First-principles data

According to DFT-r2SCAN, a Si atom occupying an Al lattice site (next to 8 Al and 4 Cu) in CuAl3 (C2/m) (1 in 27) has a density of states within about 0.4 eV of the Fermi level of 0.318 states/eV per atom.
According to DFT-PBE, the (11-20) facet of Zn4SSe2Te (P3m1) (8.2 Å film) has a mean distance to the nearest neighbour of 2.409 Å, a distance between the film's outermost nuclei of 7.118 Å and a shortest distance between two atoms of 2.266 Å.
At the SCAN level, skutterudite LaRu4P12 shows a density of states within about 0.4 eV of the Fermi level of 0.215 states/eV per atom.
At the DFT-PBE level, the (111) facet of L12 scandium trialuminide (11.8 Å film) shows a density of states within about 0.2 eV of the Fermi level of 0.469 states/eV per atom.
At the DFT-PBEsol level, the (100) facet of WMoSi4 (C2/m) (11.8 Å film) (remark: doubtful: it includes the strain energy of another functional's geometry) shows a surface energy of 2.71 J/m².
According to DFT-PBE, the (110) surface of zinc-blende CuCl (F-43m) (9.6 Å film) (remark: doubtful: the cells may differ in a second way, such as a distortion that only some of them made, so their differences needn't come from the stated change) has an electron affinity of 4.10 eV.
At the DFT (LDA) level, a thin film exposing the (11-20) face of AuAg (about 9 Å thick ({110} on the underlying cubic axes), with Zn for the outermost Ag) shows a density of states within about 0.2 eV of the Fermi level of 0.294 states/eV per atom.
At the DFT-HSE06 level, a neutral P-site vacancy (next to 1 Ga and 3 In) in InGaP2 (Pmn21) (under -2.25% of biaxial strain in the (001) plane, 32-atom cell) (remark: doubtful: the moment doesn't fit the electron count, so bands are partly filled on this k-mesh) shows a calculated widest gap near the Fermi level of 0.569 eV, a calculated gap between filled and empty levels of 0.000 eV, a net spin moment of the cell of 0.750 μB and a largest spin moment on one atom of 0.086 μB. Experiment gives undoped InGaP2 (alloy, F-43m) a band gap of 1.9 eV (295 K).
According to SevenNet-l3i5 (machine-learned potential), GeSi2C2Sn (P3m1) has a formation energy of 0.41 eV per atom.
According to MACE-MPA-0 (machine-learned potential), SnSi3 (P-3m1) has a volume of 23.9 Å³ per atom.
According to DFT-r2SCAN, La3Y3Nb2O14 (Pm) has a volume of 14.0 Å³ per atom.
According to rev-vdW-DF2, the (110) facet of Hf4NbC5 (I4/mmm) (9.1 Å film) has a density of states within about 0.2 eV of the Fermi level of 0.206 states/eV per atom.
According to DFT-PBE, the (010) facet of Cd3ZnSe2Te2 (Cm) (11.1 Å film) has a mean distance to the nearest neighbour of 2.616 Å, a distance between the film's outermost nuclei of 9.684 Å and a shortest distance between two atoms of 2.427 Å.
At the PBE0@PBE level, the (101) facet of HfZr4O10 (I4/m) (8.5 Å film) shows a calculated band gap of 6.52 eV.
According to DFT-PBE, the (11-20) facet of Cd2SSe (R-3m) (4.0 Å film) has a surface energy of 0.31 J/m².
According to DFT-PBEsol, the (001) surface of IrRh2Al3 (C2/m) (19.0 Å film) has a mean distance to the nearest neighbour of 2.537 Å, a distance between the film's outermost nuclei of 17.07 Å and a shortest distance between two atoms of 2.472 Å.
At the DFT-PBEsol level, the (10-10) facet of Pb4S3Se (R-3m) (3.6 Å film) shows a surface energy of 0.48 J/m².
According to DFT-PBE, a W atom occupying a Zr lattice site (14-fold site) in ZrTi2O (Cmmm) (25% W) has a lattice constant a of 4.914 Å, a lattice constant b of 8.038 Å, a lattice constant c of 5.893 Å, a mean distance from the doped site to its 14 nearest neighbours of 3.050 Å and a change in volume per atom of -4.122 %.
At the DFT-PBEsol level, Si3Ge5 (P-43m) shows a volume of 21.6 Å³ per atom.
At the DFT-PBE level, the (110) facet of K3GaP2 (C2/c) (7.3 Å film) shows a surface energy of 0.20 J/m².
According to HSEsol, rock-salt lead(II) telluride has a calculated widest gap near the Fermi level of 1.176 eV and a calculated gap between filled and empty levels of 1.176 eV. As measured, PbTe (Fm-3m) has a band gap of 0.31 eV (rock salt, 300 K).
At the PBE+D3(BJ) level, a 2D slab of FeOCl-type hafnium nitride chloride (1 layer) shows a mean distance to the nearest neighbour of 2.278 Å, a height between the outermost atoms of 5.590 Å, a lattice constant a of 3.474 Å and a lattice constant b of 4.115 Å.
At the DFT-PBE level, the (010) facet of NbMo5 (Cmmm) (20.0 Å film) shows a calculated band gap of 0.00 eV.
At the PBEsol+D3(BJ) level, Mg2Hg2Se3S (Fmm2) shows a calculated band gap of 0.91 eV.